Calculated properties

In experiments on DyMn6Ge6 (P6/mmm), the volume is 14.73 Å³/atom (diffraction). DFT-r2SCAN gives DyMn6Ge6 (space group #191) a volume of 14.5 Å³ per atom. As measured, CaFe2O4 (Pnma) has a density of 4.68 g/cm³. DFT-PBE predicts that CaFe2O4 (space group C2221) has a density of 3.27 g/cm³, an energy above competing phases of 22 meV/atom and a cohesive energy of 5.26 eV/atom. DFT-PBE gives Rb5GdS4 (space group Pmmn) a volume of 41.0 Å³ per atom. DFT-r2SCAN gives Nb2CoRhB2 (space group #26) an energy of formation of -0.55 eV per atom. r2SCAN+U+rVV10 fit to orders, Monte Carlo gives PdV2Br6 (space group #162) (transition: Néel) a Néel temperature by the fit to orders of 149 K. DFT-HSE06 gives Ca2Y2BeN4 (space group P4/nmm) a calculated band gap of 1.36 eV. r2SCAN+rVV10 predicts that RbNi3AlO8 (space group #160) has a calculated least direct gap of 1.90 eV. r2SCAN+U gives RbK3Mn2F12 (space group #115) (remark: the magnetic order is undecided) a largest atomic moment of 2.50 μB, a magnetisation of 0.00 T and a lead of parallel spins over the best other order of 0.0 meV per magnetic atom. r2SCAN+U gives CdZrF6 (space group #148) an electronic permittivity of 2.13, a lowest optical vibration at Γ of 67 cm⁻¹ and a highest vibration at Γ, with the longitudinal shift of 629 cm⁻¹. DFT-PBE predicts that CrCoB2 (space group #62) has a largest atomic moment of 1.21 μB, a magnetisation of 0.00 T, a size of the spin polarisation at Fermi level of 0.0 % and a lead of parallel spins over the best other order of -35 meV per magnetic atom. rev-vdW-DF2 gives LuIrC (space group P42/mmc) a volume of 15.4 Å³ per atom. Experimentally, FePSe (P21/c) has a density of 6.2 g/cm³ (arsenopyrite type, 298 K, X-ray density). DFT-r2SCAN predicts that FePSe (space group P21/c) has a density of 6.36 g/cm³, an energy above competing phases of 121 meV/atom and a cohesive energy of 3.79 eV/atom. DFT-r2SCAN predicts that V3Mo3Ge2 (space group #155) has a net moment of 0.00 μB per atom. r2SCAN+rVV10 gives CsMn4As3 (space group P4/mmm) a volume of 23.1 Å³ per atom. DFT-r2SCAN predicts that Ba3GeSi2O9 (space group Amm2) has a volume of 17.2 Å³ per atom. DFT-PBE predicts that ZrTaN2 (space group #194) has a density of 10.98 g/cm³, an energy above competing phases of 102 meV/atom, a cohesive energy of 7.55 eV/atom and a states at Fermi level of 0.47 per eV per atom. DFT-r2SCAN gives Cs2FeCrS4 (space group #5) a volume of 30.2 Å³ per atom. r2SCAN+U predicts that K2HgFe2O5 (space group #13) has a calculated least direct gap of 3.03 eV. DFT-HSE06 gives NaLiLu2Te4 (space group #166) a calculated band gap of 1.77 eV. r2SCAN+rVV10 predicts that CuAl2Cl7 (space group #113) has a volume of 27.8 Å³ per atom. DFT-r2SCAN gives Ca2I2O7 (space group #12) an energy of formation of -1.47 eV per atom. Experiment gives La2CuO4 (Cmce) an ordered moment of 0.6 μB (for Cu, neutron diffraction). DFT-r2SCAN predicts that T-La2CuO4 (space group #139) has a largest atomic moment of 0.50 μB, a magnetisation of 0.00 T and a lead of parallel spins over the best other order of -93.1 meV per magnetic atom. PBE+D3 predicts that Ag2CO3 (space group C2/c) has a net moment of 0.00 μB per atom. r2SCAN+rVV10 gives BiAs3 (space group #166) an energy of formation of 0.01 eV per atom. DFT-PBE gives Ti2FeCoSb2 (space group #122) an energy of formation of -0.50 eV per atom. r2SCAN+rVV10 predicts that Eu2SeCl2 (space group #164) has a net moment of 2.80 μB per atom. DFT-r2SCAN gives CsCl-type MnRh (remark: the magnetic order is undecided) a net moment of 0.00 μB per atom. PBEsol+DMFT at 600 K with a fixed double counting predicts that CsCrCoP2 (space group #119) (double counting: fixed, kelvin: 600) has a magnetic ions' share of the states at the poorer edge of the gap by DMFT, taken as 0 if there is no gap or a wide band sets it of 0.0 %. DFT-r2SCAN gives MnCuGa (space group #194) a density of 7.57 g/cm³, an energy above competing phases of -2 meV/atom, a cohesive energy of 3.51 eV/atom and a states at Fermi level of 0.28 per eV per atom. In the lab, NbON (P21/c) shows a volume of 10.65 Å³/atom (diffraction). r2SCAN+rVV10 predicts that NbON (space group #59) has a volume of 11.9 Å³ per atom. Experimentally, BaO (Fm-3m) has a formation enthalpy of -553.5 kJ/mol. DFT-PBE gives BaO (space group #194) an energy of formation of -2.50 eV per atom. DFT-HSE06 predicts that Ac3NS3 (space group #12) has a calculated band gap of 2.65 eV.